Computed values

formula  space group  system  expt.  method  result
LiPt6Be intermetallic  R-3, no. 148  -  -  r2SCAN meta-GGA  computed VBM–CBM gap 0.00 eV
LuGeCl7  P-3, no. 147  -  -  DD-RSH-CAM with spin-orbit coupling  computed excess of the smallest direct bandgap over the fundamental bandgap at the DD-RSH-CAM level 0.00 eV
germanium(II) fluoride  P2_12_12_1, no. 19  compare: mixture  volume 16.73 Å³/atom (diffraction), formation enthalpy -157.3 kcal/mol (single crystal, 298 K, fluorine bomb calorimetry)  DFT-LDA  DFT-LDA atomic volume 14.24 Å³/atom; E_form calculated within the LDA -2.233 eV/atom
SbB3O6  C2, no. 5  -  -  DFT (PBE)  density ρ 1.01 g/cm³; decomposition energy ΔEd (compound minus competing phases) 24 meV/atom; cohesion energy 6.13 eV/atom
Ta3Ni2SiC  Fd-3m, no. 227  -  -  r2SCAN meta-GGA  computed VBM–CBM gap 0.00 eV
GaIr3Se5  P21  no spin  -  r²SCAN+rVV10  atomic volume 18.6 Å³/atom
Mn6NiSb6  P-62m  -  -  r2SCAN meta-GGA  atomic volume 20.2 Å³/atom
Ga3VO7 (gallium vanadium oxide)  R3m, no. 160  -  -  r2SCAN meta-GGA  atomic volume 11.9 Å³/atom
Ni2Ta6C3S6  P-3m1  compare: mixture  -  PBE against the same mixture  formation energy from competing phases (GGA-PBE) 0.0 meV/atom
CoOsTaO6  P42nm  -  -  r2SCAN meta-GGA  enthalpy of formation -1.91 eV/atom
Na2Cu4S3 (sodium copper sulfide)  P-31m, no. 162  -  -  r²SCAN+rVV10  enthalpy of formation -0.50 eV/atom
W3MoSi8 (tungsten molybdenum silicide)  P4/mmm, no. 123  -  -  r2SCAN meta-GGA  atomic volume 13.4 Å³/atom
B2 AuZn  Pm-3m  -  formation enthalpy -46.1 kJ/mol (298 K)  DFT (PBE)  enthalpy of formation -0.21 eV/atom
NaLi3GeO4  Ama2  -  -  DFT (PBE)  net magnetic moment μ 0.00 μB per atom
(PHI3)(PO2I2)  P1  -  -  r²SCAN+D4  net magnetic moment μ 0.00 μB per atom
Li3RhIn2  P-62m  -  -  r2SCAN meta-GGA  enthalpy of formation -0.27 eV/atom
PbThOS2  P4/nmm, no. 129  -  -  r²SCAN+rVV10  enthalpy of formation -2.26 eV/atom
BaRu2O6 (barium ruthenium oxide)  Fm-3m, no. 225  -  -  r²SCAN+rVV10  net magnetic moment μ 0.00 μB per atom
TaPtSi (tantalum platinum silicide)  Pnma, no. 62  -  -  r2SCAN meta-GGA  modulus of rigidity 82 GPa; Young's modulus E 220 GPa
Li4UZrN4  P-3m1  -  -  r2SCAN meta-GGA  density ρ 6.33 g/cm³; decomposition energy ΔEd (compound minus competing phases) 42 meV/atom; cohesion energy 4.85 eV/atom; total DOS at the Fermi energy 0.10 per eV per atom
Sc3AuO (scandium gold oxide)  Pm-3m, no. 221  -  -  DFT (PBE)  enthalpy of formation -1.61 eV/atom
NH4Cu2F5  Cc  -  -  HSE06 hybrid DFT  atomic volume 10.5 Å³/atom
ZrCoGa intermetallic  P-62m, no. 189  -  -  DFT (PBE)  density ρ 7.80 g/cm³; cohesion energy 5.18 eV/atom; total DOS at the Fermi energy 0.69 per eV per atom
MnCrO3 (manganese chromium oxide)  Ibca, no. 73  -  -  r2SCAN meta-GGA  enthalpy of formation -2.20 eV/atom